crystal; space group; case; functional; remark; result; expt.
GaS; -; two-dimensional crystal, +0.8% in-plane uniaxial strain perpendicular to the shortest lattice vector; revPBE+D3(BJ); -; lowest zone-centre optic mode frequency (negative when imaginary) 66.31 1/cm; -
CdSiN2; P-6m2; on the lattice of ZnSiN2; PBE+D3+SOC; -; "N(E) within ~0.2 eV of EF 0.351 states/eV per atom; Fermi-surface average of vF 5.488 10⁵ m/s"; -
In4GeO8; No. 12; -; MACE-MPA-0 (machine-learned potential); -; lowest zone-centre optic mode frequency (negative when imaginary) -49.84 1/cm; -
InGa5Te6; -; two-dimensional crystal, -2.4% in-plane biaxial strain; r2SCAN+D3(BJ); -; directional harmonic mean hole mass ⟨1/mh*⟩⁻¹ 0.382 mₑ; -
Na3LiZn2S4; No. 44; -; r2SCAN meta-GGA; doubtful; directional harmonic mean hole mass ⟨1/mh*⟩⁻¹ 1.179 mₑ; -
ordered WSe1.25Te0.75; No. 6; -; PBE+D3(BJ); -; directional harmonic mean hole mass ⟨1/mh*⟩⁻¹ 1.100 mₑ; -
2H-SnS2; -; -; PBE+D3(BJ); -; bulk modulus K 36 GPa; bulk modulus = 27.9 GPa
ordered BiTe0.5Se0.5; No. 156; biaxial ε∥ = +1%, (0001) plane; GFN1-xTB (tight binding); -; volume 28.9 A^3/atom; -
O3-KCrS2; -; biaxial ε∥ = -3.6%, (0001) plane; r2SCAN meta-GGA; -; "lattice parameter a 3.517 Å; c-axis length 21.73 Å; D_calc 3.322 g/cm3; mean nearest-neighbour (NN) spacing 2.581 Å; shortest K nearest-neighbour distance 3.080 Å; longest center-to-vertex distance in the K coordination polyhedron 3.080 Å"; unstrained KCrS2 (α-NaFeO2 type, R-3m): a = 3.618, c = 21.16 Å (hexagonal axes)
CrCoF2Cl2; Cmmm; -; DFT (PBE); -; magnetization M 0.17 Bohr magnetons per atom; -
Hf3VCN3; No. 107; at the lattice parameters of Hf3ZrCN3; DFT (PBEsol); -; N(E) within ~0.2 eV of EF 0.451 states/eV per atom; -
CuLi2Sb; No. 225; -; DFT (PBEsol); -; "N(E) within ~0.2 eV of EF 0.333 states/eV per atom; Fermi-surface average of vF 6.409 10⁵ m/s; C11 50.42 GPa; C12 62.71 GPa; C44 62.78 GPa"; -
ScTaPd6; No. 123; +3% uniaxial deformation along [110]; DFT (PBEsol); -; "energy relative to the unstrained structure 9.862 meV atom⁻¹; uniaxial normal stress (compression negative) 6.490 GPa"; -
LiZrNbAg; No. 25; -; PET-OMat-S (machine-learned potential); -; volume 18.3 A^3/atom; -
ordered VS1.5Se0.5; -; two-dimensional crystal, +4% in-plane biaxial strain; r2SCAN meta-GGA; doubtful; valence band maximum below the vacuum level 6.00 eV; -
CsCl-type GaRu; -; -; PW91; -; "N(E) within ~0.2 eV of EF 0.952 states/eV per atom; Fermi-surface average of vF 4.561 10⁵ m/s; GH 89.14 GPa; modulus of elasticity (Hill average) 233.1 GPa; C11 294.7 GPa; C12 155.3 GPa"; -
Ti2PtPdSi2; No. 31; +2.4% uniaxial deformation along [001]; r2SCAN meta-GGA; -; volume 14.9 A^3/atom; -
MnVO3; No. 148; at 3 GPa; DFT (PBE); -; magnetization M 0.80 Bohr magnetons per atom; -
CsZrCl3; No. 194; -; PET-OMat-S (machine-learned potential); -; "GH 7.12 GPa; modulus of elasticity (Hill average) 18.54 GPa; C11 17.57 GPa; C12 9.61 GPa; C13 11.51 GPa; C33 59.09 GPa"; -
ordered Ta0.5Nb0.5C; No. 12; -; DFT (PBEsol); -; N(E) within ~0.4 eV of EF 0.339 states/eV per atom; -
Ti4C3; No. 160; -2% uniaxial deformation along [0001]; DFT (PBEsol); -; mean transverse normal strain 0.341 %; -
InGaSeTe; P3m1; -; PBE0; -; calculated minimum direct band gap 1.381 eV; -
MgFeBO4; Pnma; -; PBE+U; -; "lattice parameter a 9.374 Å; lattice parameter b 3.124 Å; c-axis length 9.479 Å"; a = 9.28, b = 9.422, c = 3.115 Å (orthorhombic warwickite, single crystal, 296 K, X-ray diffraction, on the paper's own axes)
PbI2; -; two-dimensional crystal, +2% in-plane biaxial strain; DFT (PBEsol); -; "mean nearest-neighbour (NN) spacing 3.227 Å; separation of the outermost nuclei along the surface normal 3.617 Å; shortest Pb nearest-neighbour distance 3.227 Å; longest center-to-vertex distance in the Pb coordination polyhedron 3.227 Å"; -
YSc6GaN8; No. 25; -; MACE-MPA-0 (machine-learned potential); -; ΔHf -1.64 eV per atom; -
K4CdP2; No. 166; -; revTPSS; -; calculated minimum direct band gap 1.062 eV; -
In5BN3P3; No. 8; -; DFT (PBEsol); -; volume 18.0 A^3/atom; -
La2Pt3Pd3; P-4m2; +2% biaxial strain in the (100) plane, other dimensions held; DFT-LDA; -; calculated energy gap 0.00 eV; -
LaGa5Al2O12; No. 146; -; MACE-MPA-0 (machine-learned potential); -; bulk modulus K 184 GPa; -
AgCuCl2; No. 156; at 2 GPa; HSEsol; -; calculated energy gap 1.94 eV; -
NiCuAl4; No. 123; -; DFT (PBE); -; lowest zone-centre optic mode frequency (negative when imaginary) 98.67 1/cm; -
MnVF5; No. 15; -; r2SCAN meta-GGA; -; max. atomic spin moment ms 4.630 μ_B; -